We ran GGA-PBEsol on Hf3Ti5N8 (space group P2/m) ((001)-plane biaxial strain: +1%) and found that its mean atomic volume is 10.2 Å3/atom.
We ran DFT-LDA on stannite-type CuZn2GaS4 (-0.75% uniaxial strain parallel to [001]) and found that its mean atomic volume is 18.2 Å3/atom. In experiments on unstrained CuZn2GaS4 (I-42m), the volume is 19.03 Å³/atom (299 K, diffraction).
We ran GGA-PBEsol on Ga2B2AsSb3 (space group Pm) and found that its mean atomic volume is 21.5 Å3/atom.
We ran PBE+D3(BJ) on Ba (space group Im-3m) and found that its mean atomic volume is 61.8 Å3/atom. Experiment gives it a volume of 63.44 Å³/atom (300 K, diffraction).
When wurtzite indium nitride is calculated with r2SCAN meta-GGA, the mean atomic volume is 15.6 Å3/atom. Experiment gives it a volume of 15.39 Å³/atom (diffraction).
We ran MACE-MPA-0 (machine-learned potential) on MnVN2 (space group R-3m) (-3% uniaxial strain parallel to [11-20]) and found that its mean atomic volume is 8.3 Å3/atom.
We ran GFN1-xTB (tight binding) on AlB7P8 (space group Pmm2) and found that its mean atomic volume is 16.8 Å3/atom.
When Sc2AlGaO6 (space group R-3) (P = 15 GPa) is calculated with PET-OMat-S (machine-learned potential), the mean atomic volume is 9.7 Å3/atom.
We ran r2SCAN meta-GGA on CdHgZn2S4 (space group P3m1) (P3m1 chemical order, 20% hetero-pairs) and found that its mean atomic volume is 22.5 Å3/atom.
When TiFeTe4 (space group P2/m) ((100)-plane biaxial strain: -3%) is calculated with rVV10, the mean atomic volume is 26.0 Å3/atom.
We ran PBE+D3(BJ) on InB7P8 (space group Pmm2) (at 6 GPa) and found that its mean atomic volume is 14.5 Å3/atom.
We ran PET-MAD-S 1.6 (machine-learned potential) on CdTaVO6 (space group P-1) and found that its mean atomic volume is 12.5 Å3/atom.
We ran GGA-PBE on SnSi2O6 (space group C2) and found that its mean atomic volume is 14.5 Å3/atom.
When BaSnO2 (space group P4mm) is calculated with PET-OMAD-S (machine-learned potential), the mean atomic volume is 17.9 Å3/atom.
When spinel hafnium(IV) nitride is calculated with SevenNet-l3i5+D3(BJ) (machine-learned potential), the mean atomic volume is 13.1 Å3/atom. Measurements on Hf3N4 (I-43d) find a volume of 10.75 Å³/atom (diffraction).
We ran CHGNet 0.3.0 (machine-learned potential) on CoAuCu2Sn4 (space group P3m1) (P = 4.5 GPa) and found that its mean atomic volume is 18.6 Å3/atom.
We ran GGA-PBEsol on GaSc5N6 (space group P-6m2) and found that its mean atomic volume is 12.9 Å3/atom.
We ran DFT-LDA on NiGe (nickel germanide) (space group F-43m) and found that its mean atomic volume is 17.2 Å3/atom. Measurements on NiGe (Pnma) find a volume of 13.40 Å³/atom (diffraction).
We ran GGA-PBE on rock-salt germanium selenide (space group Fm-3m) and found that its mean atomic volume is 22.6 Å3/atom. In the lab, GeSe (Pnma) shows a volume of 22.91 Å³/atom (diffraction).
We ran PBEsol+D3(BJ) on layered alpha-lithium aluminate and found that its mean atomic volume is 8.0 Å3/atom. In the lab, LiAlO2 (P41212) shows a volume of 10.43 Å³/atom (345 K, diffraction).
When chalcopyrite copper aluminum ditelluride is calculated with GGA-PBE, the mean atomic volume is 28.5 Å3/atom.
We ran RPBE on BiSbN2Cl2 (space group Cmmm) and found that its mean atomic volume is 21.1 Å3/atom.
When CoNiB (space group Ima2) is calculated with GGA-PBEsol, the mean atomic volume is 8.4 Å3/atom.
We ran PET-OMat-S (machine-learned potential) on InGaAsSb (space group Pmm2) and found that its mean atomic volume is 29.9 Å3/atom.
When HfMoN2 (space group P-6m2) ((11-20)-plane biaxial strain: +0.5%) is calculated with GGA-PBEsol, the mean atomic volume is 10.6 Å3/atom.
We ran PET-MAD-S 1.6 (machine-learned potential) on Si2CGe (space group Pm) (-0.75% biaxial strain in the (001) plane) and found that its mean atomic volume is 14.6 Å3/atom.
When Li3VNi3O8 (space group R-3m) is calculated with r2SCAN+rVV10, the mean atomic volume is 9.0 Å3/atom.
We ran GGA-PBEsol on Mg2ZnO3 (space group P-3m1) ((0001)-plane biaxial strain: +2%) and found that its mean atomic volume is 11.4 Å3/atom.
We ran PBE+U on Ba2ScFeO5 (space group Imma) and found that its mean atomic volume is 15.8 Å3/atom.
When HfN (hafnium nitride) (space group Fm-3m) (P = 9 GPa) is calculated with AM05, the mean atomic volume is 11.1 Å3/atom. As measured, HfN (Fm-3m) at ambient pressure has a volume of 11.53 Å³/atom (diffraction).
We ran GFN1-xTB (tight binding) on rutile (titanium dioxide) ((001)-plane biaxial strain: +1%) and found that its mean atomic volume is 9.4 Å3/atom. Experiment gives unstrained TiO2 (P42/mnm) a volume of 10.41 Å³/atom (diffraction).
When SrTiO3 (strontium titanate) (space group P63/mmc) is calculated with PET-MAD-S 1.6 (machine-learned potential), the mean atomic volume is 12.3 Å3/atom. In experiments on SrTiO3 (Pm-3m), the volume is 11.91 Å³/atom (diffraction).